First-principles data

Experimentally, unstrained TiO2 (phase not stated) has a band gap of 3.05 eV (above 800 K). We ran GLLB-SC on baddeleyite-type TiO2 (space group P21/c) (+1% uniaxial strain along [010]) and found that its calculated band gap is 4.3 eV.
We ran SOGGA11 on CuUBa2O6 (space group Fm-3m) and found that its calculated band gap is 0.0 eV.
When Ni12Pt3Mn (space group P4/mmm) (keeping the MnCo3Ni12 lattice) is calculated with HISS, the near-Fermi-level density of states (DOS, window half-width ≈ 0.4 eV) is 0.321 states/eV per atom, the spin polarization ratio near the Fermi energy is -36.59 % and the max. atomic spin moment ms is 3.905 Bohr magnetons.
We ran HSE06 hybrid DFT on Ba5Se2I6 (space group C2/m) and found that its calculated Eg (direct) is 3.029 eV.
When LiSeO2F (space group P21/m) is calculated with DFT (PBEsol), the directionally averaged hole effective mass (harmonic mean) is 3.295 m_e.
Measurements on unstrained C5FeO5 (C2/c) find a volume of 16.01 Å³/atom (diffraction). When C5FeO5 (space group C2/c) ((100)-plane biaxial strain: +1.2%) is calculated with PET-MAD-S 1.6+D3(BJ) (machine-learned potential), the volume per atom is 15 A^3/atom.
We ran PET-MAD-S 1.6 (machine-learned potential) on Pd5PbAs (space group P4/mmm) (-0.8% biaxial strain in the (001) plane) and found that its volume per atom is 17 A^3/atom.
When ordered Mg0.25Hg0.75Se (space group Pc) is calculated with r2SCAN meta-GGA, the unit-cell parameter a is 7.499 Å, the unit cell dimension b is 8.660 Å, the lattice constant c is 7.518 Å, the ρ_calc is 6.800 g/cm³, the ⟨dNN⟩ is 2.627 Å and the conventional unit cell angle β is 109.6 degrees.
Experimentally, B2O3 (P3121) has a formation enthalpy of -1272.8 kJ/mol (α (hexagonal), single crystal). When alpha-B2O3 (space group P3121) is calculated with r2SCAN meta-GGA, the formation energy is -2.6 eV/atom.
We ran SevenNet-0 (machine-learned potential) on NiMnTe (space group R3m) and found that its arithmetic mean of the Voigt and Reuss shear moduli is 30.92 GPa, its Hill Young's modulus EH is 84.68 GPa, its maximum phonon frequency at Γ (simulation cell) is 201.5 cm-1, its Poisson's ratio νH in the Hill approximation is 0.369, its polycrystalline P-wave velocity is 4.417 km/s and its transverse acoustic velocity vT in polycrystalline form is 2.011 km/s.
We ran r2SCAN meta-GGA on PdKF6 (space group R-3m) (-2.4% [1-100] uniaxial strain) and found that its near-Fermi-level density of states (DOS, window half-width ≈ 0.2 eV) is 1.054 states/eV per atom, its energy relative to the unstrained structure is 1.488 meV per atom and its σ_uniaxial (tensile > 0) is -1.230 GPa.
We ran PET-OMat-S (machine-learned potential) on CuNi (space group P3m1) and found that its volume per atom is 11 A^3/atom.